Al1 N3 Sr3 (P6_3/m), (0001) surface plane | r2SCAN | ionization potential 3.41 eV
WRu2Zn (Fm-3m), (221) surface | r2SCAN | work function 4.54 eV
Ni3 Sb1 (Pmmn) | PBEsol+DMFT at 600 K with a fixed double counting | magnetic ions' share of the states at the poorer edge of the gap by DMFT, taken as 0 if there is no gap or a wide band sets it 0.00 %
Ag1 Ga1 Mg1 Se3 (C222_1) | HSE06 | calculated least direct gap 2.06 eV
Al1 Co1 Sc1 (Cmcm) | r2SCAN | shear modulus 66 GPa | Young's modulus 165 GPa
Al1 K2 Na1 O3 (Cmme) | r2SCAN | energy of formation -2.22 eV per atom
half-Heusler LaPdBi | the RPA on a second structure type (on r2SCAN's orbitals) | relative energy of the PbFCl-type form by the RPA 111 meV per atom | absolute RPA energy difference from the PbFCl-type form 111 meV per atom
Na4 O3 Zn1 (Cc) | r2SCAN+U | bulk modulus 52 GPa
Nb1 Zn6 (Fm-3m) | r2SCAN | bulk modulus 92 GPa
Be1 Cd1 P4 Si2 (I-4) | r2SCAN | density 3.31 g/cm³ | energy above competing phases 48 meV/atom | cohesive energy 3.79 eV/atom
Fe3 Ir4 (C2/m), (11-1) surface plane | r2SCAN | surface energy 2.63 J/m²
Ag1 Ba1 P1 (P6_3/mmc) | r2SCAN | shear modulus 36 GPa | Young's modulus 88 GPa
ordered Hf0.8Ti0.2N (R-3m) | r2SCAN | bulk modulus 278 GPa
Rb2S3 (rubidium trisulfide) (Cmc2_1) | derived from DFT (r2SCAN) | band gap of the r2SCAN run from which G0W0 starts 1.61 eV
Ti3P-type La3Ge (P4_2/n) | r2SCAN | volume 32.3 Å³ per atom
Na1 Pr1 Te2 (R-3m), (10-17) surface plane | r2SCAN+rVV10 | surface energy 0.46 J/m²
Ti1 V3 (Fm-3m) | r2SCAN | bulk modulus 99 GPa
Cs2 Cu3 F10 Ni1 (P-1) | DFT (HSE06) | band gap of the HSE06 run from which G0W0 starts 4.23 eV
C5 Ca4 Ni2 Rh1 (C2/m), (100) surface plane, NSP calculation | r2SCAN | surface energy 1.05 J/m²
perovskite KMgF3 (Pm-3m), wavelength: 165 | HSE06 with independent particles, at long wavelengths | long-wave refractive index by independent particles on HSE06's bands 1.40 | long-wave birefringence by independent particles on HSE06's bands 0.000 [expt.: refractive index 1.404 (powder, at 589 nm, grain immersion)]
Cd1 Zn2 Zr2 (I4/mmm) | the RPA on the bulk modulus (on r2SCAN's orbitals) | bulk modulus by the RPA 97.8 GPa
Cu2 Te3 (C2/m) | vdW-DF-cx | volume 22.6 Å³ per atom
C1 S1 Ti3 (Cmcm) | r2SCAN | bulk modulus 174 GPa
TiGe (Pnma) | PBEsol | shear modulus 80.7 GPa | Young's modulus 203 GPa
B3 K1 O9 Sr4 (Ama2) | r2SCAN | energy of formation -2.99 eV per atom
Ni1 Sn2 (Fm-3m) | the relaxation of a second structure type (r2SCAN) | calculated change of the functional's gap to the rutile form 0.00 eV | change of volume to the rutile form 9 %
Pd5 Sr1 (P6/mmm) | r2SCAN | volume 18.6 Å³ per atom [expt.: volume 18.37 Å³/atom (diffraction)]
Li7 O6 Ta1 (P1) | r2SCAN | bulk modulus 100 GPa
Mn3GaN (Pm-3m) | r2SCAN | density 6.52 g/cm³ | energy above competing phases -13 meV/atom | cohesive energy 3.87 eV/atom | states at Fermi level 0.53 per eV per atom
ordered Sc0.25Al0.75N (Cm), (11-1) surface plane | r2SCAN | surface energy 1.91 J/m²
Li2CaSiO4 (I-42m) | r2SCAN | volume 10.2 Å³ per atom [expt.: volume 10.33 Å³/atom (diffraction)]
La1 Sr1 Te2 (R-3m) | r2SCAN | calculated band gap 0.00 eV